First-principles data

| crystal | symmetry | case | theory | mean atomic volume [A^3/atom] | lab value |
|---|---|---|---|---|---|
| MgO3Ti | R-3c, rhombohedral | pressurized to 3 GPa | DFT (PBEsol) | 10.0 | MgO3Ti (R-3) at ambient pressure: volume = 10.25 Å³/atom (diffraction) |
| ordered In0.5Ga1.5O3 | Cm, monoclinic | - | DFT (PBEsol) | 11.7 | - |